{"compound": "FH₂Na₃", "space_group": "I4/mmm, tetragonal", "method": "SevenNet-0 (machine-learned potential)", "lowest optical phonon at the zone centre (negative if imaginary) [cm⁻¹]": 105.8}
{"compound": "Be₂C₃", "space_group": "Pnnm, orthorhombic", "system": "+1.2% uniaxial strain along [010]", "method": "DSH", "calculated band gap [eV]": 2.03}
{"compound": "AlAuO₈Se₂", "space_group": "C2/m, monoclinic", "method": "SevenNet-0 (machine-learned potential)", "volume [Å³ per atom]": 15.5}
{"compound": "ScZrP", "space_group": "P4/nmm", "method": "DFT (r2SCAN)", "formation energy [eV per atom]": -1.12}
{"compound": "CaPd2As2P2", "space_group": "Immm", "method": "DFT (PBEsol)", "remark": "doubtful: the cell and its end members may not have kept one structure", "energy of mixing from CaPd2P4 and CaPd2As4 in the I4/mmm structure [meV/atom]": 29.17}
{"compound": "HgMg₄Te₆Zn", "space_group": "P3m1, trigonal", "system": "on the lattice of Cd4HgZnTe6", "method": "hybrid DFT (HSE06)", "calculated smallest direct gap [eV]": 1.425}
{"compound": "AlGaLaZn₂", "space_group": "Imm2, orthorhombic", "method": "hybrid DFT (HSE06)", "formation energy [eV per atom]": -0.54}
{"compound": "CuHfIn", "space_group": "P6₃mc, hexagonal", "method": "hybrid DFT (HSE06)", "elastic constant C33 [GPa]": 162.1, "elastic constant C44 [GPa]": 82.22, "Poisson's ratio (Hill average)": 0.243, "longitudinal speed of sound in a polycrystal [km/s]": 4.365, "transverse speed of sound in a polycrystal [km/s]": 2.542, "elastic Debye temperature [K]": 315.9}
{"compound": "Nb₃VW₂", "space_group": "P3m1, trigonal", "method": "TM", "density of states within about 0.4 eV of the Fermi level [states/eV per atom]": 1.029, "energy of mixing from V2W and Nb2W in the P-3m1 structure [meV/atom]": 27.17}
{"compound": "N₂SeZr₂", "space_group": "P6₃/mmc, hexagonal", "method": "DFT (PBEsol)", "volume [Å³ per atom]": 14.9}
{"compound": "Al₂BaGa₂Sr", "space_group": "P4mm, tetragonal", "method": "DFT (LDA)", "calculated band gap [eV]": 0.00}
{"compound": "LuSbSe", "space_group": "I4/mmm, tetragonal", "method": "SevenNet-0 (machine-learned potential)", "formation energy [eV per atom]": -1.18}
{"compound": "cesium auride", "space_group": "Fm-3m, cubic", "experiment": "CsAu (Pm-3m): band gap = 2.5 eV", "method": "DFT (PBEsol)", "calculated band gap [eV]": 1.87}
{"compound": "Hg2Ga2S3Se", "space_group": "Cm", "method": "DFT (r2SCAN)", "remark": "doubtful: it includes the strain energy of another functional's geometry", "formation energy [eV per atom]": -0.32}
{"compound": "VPd2Pt", "space_group": "P4/mmm", "method": "hybrid DFT (HSE06)", "density of states within about 0.2 eV of the Fermi level [states/eV per atom]": 0.419, "spin polarisation near the Fermi level [%]": 29.81, "largest spin moment on one atom [μB]": 1.719}
{"compound": "Ag2HgSiS3Se", "space_group": "Cm", "method": "B1WC", "calculated smallest direct gap [eV]": 1.488}
{"compound": "CaMgSe₂", "space_group": "P4/mmm, tetragonal", "system": "-1.5% biaxial strain in the (100) plane, other dimensions held", "method": "PET-OMAD-S+D3(BJ) (machine-learned potential)", "energy relative to the unstrained cell [meV/atom]": 4.853, "mean in-plane stress, positive in tension [GPa]": -2.444}
{"compound": "NiRuTaW", "space_group": "Pmmm, orthorhombic", "method": "optPBE-vdW", "density of states within about 0.2 eV of the Fermi level [states/eV per atom]": 0.747, "mean Fermi velocity [10⁵ m/s]": 4.785}
{"compound": "Ca₄GaInIr₂N₂", "space_group": "I4/mmm, tetragonal", "method": "rMS-RPBEl", "formation energy [eV per atom]": -0.40}
{"compound": "AsBiSb₂Y₄", "space_group": "Cmmm, orthorhombic", "method": "mBEEF", "formation energy [eV per atom]": -1.32}
{"compound": "Ag4TiTe2S2", "space_group": "C2", "method": "DFT (r2SCAN)", "mean electron effective mass [electron masses]": 2.44}
{"compound": "PtRh₂Ru", "space_group": "I-4m2, tetragonal", "system": "+0.5% uniaxial strain along [001]", "method": "rev-vdW-DF2", "density of states within about 0.2 eV of the Fermi level [states/eV per atom]": 1.230, "mean Fermi velocity [10⁵ m/s]": 4.376, "energy relative to the unstrained cell [meV/atom]": 0.346, "uniaxial stress, positive in tension [GPa]": 1.623}
{"compound": "Mg2CdZnTe4", "space_group": "R3m", "method": "MS0", "calculated smallest direct gap [eV]": 1.484}
{"compound": "TiVZr₂", "space_group": "F-43m, cubic", "system": "on the lattice of TiNb2V", "method": "PBEsol+SOC", "density of states within about 0.2 eV of the Fermi level [states/eV per atom]": 1.757}